Within HISS+SOC, triclinic C4H20B4F2N2O6 (P-1, #2) (at 3 GPa) (remark: doubtful) is found to have a directional harmonic mean hole mass ⟨1/m_h*⟩⁻¹ of 5.890 m_e.
Heusler MnRu2Sb was studied in PBEsol, where its magnetization M equals 1.00 Bohr magnetons per atom.
trirutile Ta2VO6 (+2% biaxial strain in the (100) plane) was studied in r2SCAN (remark: not the ground state), where its magnetization M equals 0.33 Bohr magnetons per atom.
tetragonal MnCo2Al3 (P4/mmm, #123) was studied in SevenNet-l3i5 (machine-learned potential), where its C44 equals 117.8 GPa, its VRH Poisson's ratio equals 0.317, its speed of sound (longitudinal, polycrystalline) equals 7.055 km s⁻¹, its speed of sound (shear waves, polycrystal) equals 3.655 km s⁻¹ and its Debye temperature (elastic) equals 527.9 K.
Within PBEsol, UBi (Pm-3m) is found to have an atomic volume of 26.5 Å^3/atom. As measured, UBi (Fm-3m) has a volume of 32.22 Å³/atom (diffraction).
tetragonal Cd7STe6 (I-4m2, #119) (on the lattice of Hg7STe6) was studied in PBEsol+D3, where its directional harmonic mean hole mass ⟨1/m_h*⟩⁻¹ equals 0.148 m_e.
tetragonal Na2Mg2AsP (P-4m2, #115) (on the lattice of Na2Cd2AsP) was studied in PBEsol, where its directional harmonic mean hole mass ⟨1/m_h*⟩⁻¹ equals 0.275 m_e.
Within PBEsol, trigonal YbGa2P2 (P-3m1, #164) is found to have a density ρ of 6.612 g/cm3, an average nearest-neighbour interatomic distance of 2.510 Å, an a-axis lattice constant of 4.296 Å, a c of 5.883 Å and an average of the 4 shortest interatomic distances from the Ga site of 2.489 Å.
monoclinic RhNiSi3Ge (P2_1/m, #11) was studied in optPBE-vdW (remark: doubtful: the average over energy may be far from the value at the Fermi level itself, and can even change the other way), where its density of states N(E) averaged over approximately E_F ± 0.4 eV equals 0.272 states/eV per atom.
Zn3N2 (Fmmm) (-1.2% uniaxial strain along [001]) was studied in r2SCAN, where its longest Zn–X distance (X = first-shell neighbor) equals 2.212 Å and its average Poisson strain equals 0.319 %.
Within OFR2, orthorhombic Sn2CdS3 (Cmmm, #65) (Cmmm order) is found to have a density of states N(E) averaged over approximately E_F ± 0.4 eV of 0.134 states/eV per atom.
orthorhombic Zn3STe2 (Imm2, #44) was studied in PET-OMat-S (machine-learned potential), where its atomic volume equals 26.1 Å^3/atom.
tetragonal TaRh (P4/nmm, #129) was studied in HSE06, where its density of states N(E) averaged over approximately E_F ± 0.2 eV equals 0.611 states/eV per atom.
MnIr4Ge6 (I-42m) was studied in PBEsol (remark: not the ground state), where its atomic volume equals 17.0 Å^3/atom.
Within HSEsol, trigonal Mg4CdTe5 (P3m1, #156) is found to have a calculated energy band gap of 2.32 eV.
orthorhombic Sc4AsTeSeS (Imma, #74) (Imma order with 50% unlike pairs) was studied in r2SCAN, where its density ρ equals 4.899 g/cm3, its average nearest-neighbour interatomic distance equals 2.669 Å, its a-axis lattice constant equals 7.742 Å, its b-axis length equals 7.836 Å and its c equals 11.03 Å.